Computed values

At the rev-vdW-DF2 level, Hg2ClI (I4mm) shows a ΔE_f of -0.53 eV per atom.
At the DFT-PBE level, Ca2RuNbO6 (P4/mmm, tetragonal) shows a density of states within about 0.2 eV of the Fermi energy of 0.243 states/eV per atom and a largest local magnetic moment (spin contribution) of 0.866 μ_B.
At the PET-OMat-S (machine-learned potential) level, hexagonal HfB2 shows a volume of 10.0 Å3/atom. Experiment gives it a volume of 9.90 Å³/atom (diffraction).
At the B3PW91 level, 4H-C (uniaxial strain ∥ [0001]: -0.8%) shows a calculated band-gap energy of 6.61 eV. In experiments on unstrained C (phase not stated), the band gap is 5.4 eV.
At the PBE+D3(BJ) level, ordered InTe0.25Se0.25S0.5 (P3m1, trigonal) shows a ΔE_f of -0.45 eV per atom.
At the HSE06@PBE level, InAl5As6 (Cm, monoclinic) shows a calculated lowest direct bandgap of 1.919 eV.
At the PW91 level, CoNiAl2 (P4/mmm, tetragonal) shows a density of states within about 0.2 eV of the Fermi energy of 0.461 states/eV per atom, a mean magnitude of the group velocity on the Fermi surface of 4.899 10⁵ m/s, a spin polarization near the Fermi level of 19.92 % and a largest local magnetic moment (spin contribution) of 0.527 μ_B.
According to CHGNet 0.3.0 (machine-learned potential), rutile TiO2 (P4_2/mnm, tetragonal) (uniaxial strain ∥ [100]: +2%) has an energy relative to the unstrained structure of 1.775 meV per atom and an applied uniaxial stress (σ > 0 for tension) of 2.716 GPa.
At the PET-OMat-S (machine-learned potential) level, CdZn5S5Se (P3m1, trigonal) (biaxially strained by -0.8% in the (10-10) plane) shows a volume of 21.5 Å3/atom.
At the DFT-PBE level, ordered Rb0.6Na0.4Br (I4/mmm, tetragonal) (biaxially strained by +4.5% in the (001) plane) shows a unit-cell parameter a of 4.988 angstrom, a lattice parameter c of 32.63 angstrom, a mass density of 2.871 g/cm³, an average nearest-neighbour interatomic distance of 3.174 angstrom, a minimum distance from Rb to its nearest neighbors of 3.258 angstrom and a distance from Rb to its farthest first-shell neighbor of 3.538 angstrom.
According to MACE-MPA-0+D3(BJ) (machine-learned potential), B20 RuGe (P213) (-1.5% biaxial strain in the (001) plane) (remark: without LO-TO splitting) has a top zone-centre optical mode of 298 cm-1.
According to SevenNet-l3i5 (machine-learned potential), CrTaNbC3 (I4mm, tetragonal) has a bulk modulus K of 307 GPa.
At the HSEsol level, CrGaS2Cl2 (Pmm2, orthorhombic) (keeping the CrGaS2Br2 lattice) shows a largest local magnetic moment (spin contribution) of 3.077 μ_B.
At the LAK level, PdNiGe2 (Pmn2_1, orthorhombic) (biaxially strained by -0.8% in the (010) plane) shows a calculated band-gap energy of 0.00 eV.
According to DFT-PBE, W2MoN3 (P3m1, trigonal) (biaxially strained by +1% in the (0001) plane) has a strain along the (0001) plane normal of -0.707 %.
At the DFT-PBEsol level, SnC (P6_3mc, hexagonal) (uniaxial strain ∥ [1-100]: -1.6%) shows a calculated lowest direct bandgap of 0.843 eV.